Simulation summary

| formula | space group | system | method | remark | resistivity from phonons at 300 K (in the basal plane) [μΩ cm] | resistivity from phonons at 300 K (along c) [μΩ cm] | electron-phonon coupling constant λ | electrons' mean free path at 300 K [nm] | experiment |
|---|---|---|---|---|---|---|---|---|---|
| cubic rhenium(VI) oxide | - | biaxially strained by +1.2% in the (001) plane | PBEsol | doubtful | 5.634 | 5.197 | 0.197 | 25.55 | unstrained ReO3 (Pm-3m): resistivity = 6.95 μΩ cm (300 K), resistivity = 10 μΩ cm (300 K) |
| ordered W0.25Mo0.75 | P4/mmm | - | PBEsol | - | 5.444 | 5.457 | 0.381 | 13.54 | - |